| Formula | Space group | Case | Method | Result | measured |
|---|---|---|---|---|---|
| ordered Ba0.25Sr0.75ZrO3 | I4mm, no. 107 | - | r2SCAN+rVV10 | formation enthalpy -3.63 eV per atom | - |
| Pb2GeTeSe2 | P3m1, no. 156 | - | the study of doping limits (r2SCAN+rVV10, against HSE06's band edges) | CBM energy minus n-type Fermi-level pinning energy 0.38 eV; p-type dopability limit above the valence band edge -0.04 eV | - |
| Er4Cu5P7 | I-42m | (101) surface | r²SCAN | γ_surf 1.05 J m-2 | - |
| TiSiO4 | F-43m, no. 216 | B_Si | r2SCAN, against HSE06's band edges | acceptor ionization energy 1.93 eV; energy separation between the deepest defect level and the nearest band edge 1.93 eV | - |
| HgZn2Te3 | Cc, no. 9 | - | HSE | cell volume per atom 30.9 Å³/atom | - |
| Ag8Cd3Sn4WSe12S4 | Cm | - | HSE | calculated energy band gap 0.27 eV | - |
| Ti2Pd9Tl | P4/mmm, no. 123 | - | r²SCAN | formation enthalpy -0.54 eV per atom | - |
| Ni4InSb | P-6m2, no. 187 | - | r²SCAN | net spin moment 0.00 μB per atom | - |
| USb2O6(001) | C2/m, no. 12 | - | r2SCAN+U+rVV10 | γ_surf 0.29 J m-2 | - |
| Sc5GeTe5(20-1) | C2/m, no. 12 | - | r2SCAN+rVV10 | γ_surf 0.65 J m-2 | - |
| Sc2(CN2)3 | R-3c, no. 167 | - | the study of doping limits (r2SCAN, against HSE06's band edges) | CBM energy minus n-type Fermi-level pinning energy 0.68 eV; p-type dopability limit above the valence band edge 1.83 eV; higher of the two doping limits, each measured into the gap from its band edge 1.83 eV | - |
| PbCu2O2 | C2/c | - | HSE | calculated direct band gap 1.66 eV; calculated band-gap energy (incl. SOC) 1.38 eV | band gap = 1.7 eV (powder, optical measurement) |
| Lu6MgZrTa8O32 | C2, no. 5 | ISPIN = 1 | r2SCANh | calculated energy band gap 5.62 eV | - |
| Pd5SbSe | P4/mmm, no. 123 | - | r²SCAN | formation enthalpy -0.29 eV per atom | - |
| Hf2AlSi2(211) | P4/mbm, no. 127 | - | r²SCAN | vacuum work function 4.23 eV | - |
| CsCl-type FeCo(110) | - | - | r²SCAN | meta-GGA (r2SCAN) adsorption energy for *O -0.87 eV | - |